Computed values

Crystal; Space group; Case; Functional; Remark; Result; observed
SrCoGe2O6; C2/c; (001) surface, 7.9 Å film; hybrid DFT (HSE06); -; total magnetic moment per atom 0.3 μB/atom; -
hexagonal Y2AuCuSi2; P-6m2; point defect Zn_Cu, 1-in-4 replacement; DFT (PBEsol); -; density of states within about 0.4 eV of the Fermi energy 0.493 states/eV per atom; -
trigonal RaAs2O6 (10-11) surface; P-31m; 10.4 Å thin film; BEEF-vdW; doubtful: it includes the strain energy of another functional's geometry; γ_surf 0.5 J/m^2; -
orthorhombic LiCe2O3H (100) surface; Immm; 6.9 Å thin film; hybrid DFT (HSE06); -; largest single-site spin moment (m_max) 0.864 Bohr magnetons; -
TiGeTe4; -; neutral point defect Te_Ti in a sheet, supercell size: 36 atoms; DFT (r2SCAN); -; "thickness t measured between outermost atomic centres 7.460 Å; average outward breathing displacement of the defect's nearest neighbours 0.219 Å; maximum displacement of a host atom from its unrelaxed position 0.654 Å"; -
cubic IrCo7; Fm-3m; neutral point defect Va_Co (next to 10 Co and 2 Ir), supercell size: 32 atoms; hybrid DFT (HSE06); -; "density of states within about 0.4 eV of the Fermi energy 0.245 states/eV per atom; degree of spin polarisation around EF -34.47 %; M_tot per cell 58.48 Bohr magnetons; largest single-site spin moment (m_max) 2.197 Bohr magnetons"; -
Mg6La2Ge3; P-62m; -; PET-OMAD-S (machine-learned potential); -; "C44 32.18 GPa; Hill-averaged Poisson ratio 0.269; longitudinal wave velocity of the polycrystalline aggregate 4.590 km/s; transverse sound velocity vt of the polycrystalline aggregate 2.579 km/s; elastic Debye temperature θD 300.6 K"; -
orthorhombic HfTiNi2Si2; Amm2; -; DFT (r2SCAN); -; cell volume per atom 14 Å³ per atom; -
Nb2W8Mo; C2/m; (100) surface, 15.6 Å film; PET-MAD-S 1.6 (machine-learned potential); -; γ_surf 3.4 J/m^2; -
Ta10W; C2/m; -; EAM (force field); -; "shear modulus (VRH average) 73.97 GPa; Young's modulus (Voigt–Reuss–Hill average) 197.7 GPa; Hill-averaged Poisson ratio 0.336; longitudinal wave velocity of the polycrystalline aggregate 4.210 km/s; transverse sound velocity vt of the polycrystalline aggregate 2.090 km/s; elastic Debye temperature θD 267.6 K"; -
post-perovskite MgGeO3; Cmcm; -; hybrid DFT (HSE06); -; cell volume per atom 9 Å³ per atom; MgGeO3 (C2/c): volume = 10.88 Å³/atom (293 K, diffraction)
MnNiN2; I-42d; (110) surface, 4.5 Å film; r²SCAN+rVV10; -; work function Φ 4.9 eV; -
cubic BaSrCoWO6; F-43m; neutral point defect O_i, supercell size: 40 atoms; PBEsol+DMFT; not the ground state; "largest local d moment surviving at long times in the paramagnet 2.847 Bohr magnetons; largest instantaneous d-shell magnetic moment 2.882 Bohr magnetons"; -
In5AlAs6; P-1; neutral Al interstitial, 36-atom cell, from the pure elements; rMS-RPBEl; doubtful: it includes the strain energy of another functional's geometry; formation enthalpy -0.3 eV; -
tetragonal ScHfAg4; P4/mmm; neutral point defect Ag_Sc, supercell size: 24 atoms; DFT (r2SCAN); -; density of states within about 0.4 eV of the Fermi energy 0.473 states/eV per atom; -
Ga6N2P3As; P3m1; neutral Ga vacancy (next to 3 N and 1 P), 48-atom cell, from the pure elements; MACE-MPA-0 (machine-learned potential); -; formation enthalpy 2.7 eV; -